1. Ti<sub>4</sub>Pt<sub>3</sub> (space group R-3, no. 148): HSE03 electronic DOS in a window of about ±0.4 eV centered on the Fermi energy 0.753 states/eV per atom
2. ordered Cd<sub>0.2</sub>Zn<sub>0.8</sub>Se<sub>0.4</sub>Te<sub>0.6</sub> (space group R3m, no. 160): r2SCAN+SOC calculated VBM–CBM gap 0.4 eV
3. Sc<sub>6</sub>N<sub>5</sub> (space group C2/m, no. 12), neutral N vacancy (V<sub>N</sub>) (site 2 of 3), supercell of 33 atoms, under scandium-rich conditions: PBEsol defect formation enthalpy ΔH<sub>f</sub> 0.2 eV
4. Rb<sub>2</sub>Tl<sub>3</sub>AgO<sub>2</sub>S (space group Pmm2, no. 25): PBEsol E<sub>form</sub> -0.5 eV per atom
5. monoclinic Na2O10Te2U (space group C2/m, monoclinic), Na_i[0], 30-atom supercell, elemental reference states: PBEsol defect formation enthalpy ΔH<sub>f</sub> -2.2 eV
6. YGa<sub>2</sub>AlN<sub>4</sub> (space group Pmm2, no. 25), neutral Ga vacancy (V<sub>Ga</sub>), pure-element reservoirs, 32-atom supercell: HSE06 defect formation enthalpy ΔH<sub>f</sub> 6.7 eV
7. Co3Ag (space group P-6m2), Zn substituting for Ag, 1 in 9: r2SCAN (remark: doubtful: the cells may differ in a second way, such as a distortion that only some of them made, so their differences needn't come from the stated change) substitution energy -1.1 eV
8. NaAlPo2 (space group I4/mcm), (101) surface, 5.3 Å film: PBEsol electron affinity 3.0 eV
9. NbW6 (space group C2/m): PET-MAD-S 1.6 (machine-learned potential) atomic volume 16 Å3/atom
10. TaNiAl2 (space group P4/mmm), (110) surface, 6.0 Å film: vdW-DF-C09 (remark: doubtful: it includes the strain energy of another functional's geometry) surface energy per unit area 2.4 J m⁻²
11. MgTe<sub>2</sub> (space group Pnnm, no. 58), Se on the Te site (Se<sub>Te</sub>), 1/32 substitution: r2SCAN+D3(BJ)-ATM (remark: doubtful: it includes the strain energy of another functional's geometry) substitution energy -0.3 eV
12. Sr<sub>6</sub>Se<sub>2</sub>TeS<sub>3</sub> (space group Cm, no. 8): PET-OMAD-S (machine-learned potential) E<sub>form</sub> -2.1 eV per atom
13. Na2CN2 (space group C2/m), (100) surface, 14.2 Å film: r2SCAN+D3(BJ) electron affinity 1.3 eV
14. Sc<sub>3</sub>IrGa<sub>5</sub> (space group P-62m, no. 189), (10-10) slab, 22.8 Å thick: PBEsol calculated VBM–CBM gap 0.0 eV
15. ScTi<sub>15</sub>In<sub>4</sub>C<sub>8</sub>P<sub>4</sub> (space group P3m1, no. 156): PBEsol electronic DOS in a window of about ±0.4 eV centered on the Fermi energy 0.517 states/eV per atom
16. Ga<sub>3</sub>P<sub>2</sub>As (space group C2/m, no. 12), (1 0 0) slab, 11.8 Å thick: LDA (remark: doubtful: it includes the strain energy of another functional's geometry) surface energy per unit area 0.9 J m⁻²
17. NbPt<sub>6</sub>Sn (space group P4/mmm, no. 123), neutral Sn vacancy (V<sub>Sn</sub>), simulation box of 32 atoms: HSE06 electronic DOS in a window of about ±0.4 eV centered on the Fermi energy 0.268 states/eV per atom
18. MoCu (space group P4/mmm, no. 123), (1 1 0) slab, 3.6 Å thick: PBEsol surface energy per unit area 2.2 J m⁻²
19. LaPt<sub>4</sub>Ag (space group F-43m, no. 216), Cd on the Ag site (Cd<sub>Ag</sub>), 1/4 substitution: HSE06 electronic DOS in a window of about ±0.4 eV centered on the Fermi energy 0.433 states/eV per atom
20. PbO (space group P2<sub>1</sub>2<sub>1</sub>2<sub>1</sub>, no. 19), (1 0 0) slab, 7.9 Å thick: PBEsol calculated E<sub>g</sub> (direct) 1.116 eV [measured: bulk PbO (P4/nmm): smallest direct gap 2.84 eV (300 K, optical absorption)]
21. La2Au4Ag3 (space group Fmmm), (001) surface, 21.7 Å film: r2SCAN surface energy per unit area 0.9 J m⁻²
22. W3MoCr2 (space group P4/mmm): PET-OMat-S (machine-learned potential) atomic volume 15 Å3/atom
23. Bi<sub>3</sub>Sb<sub>2</sub>Te<sub>2</sub> (space group C2/m, no. 12), (1 1 0) slab, 8.5 Å thick: PBEsol electronic DOS in a window of about ±0.2 eV centered on the Fermi energy 0.381 states/eV per atom
24. CuTi<sub>2</sub>Te<sub>4</sub> (space group I4<sub>1</sub>/amd, no. 141), Sn on the Ti site (Sn<sub>Ti</sub>), 1/8 substitution: r2SCAN electronic DOS in a window of about ±0.4 eV centered on the Fermi energy 0.481 states/eV per atom, spin polarization P close to the Fermi level 45.75 %, total magnetization of the cell 2.513 Bohr magnetons, maximum site-projected spin moment 0.738 Bohr magnetons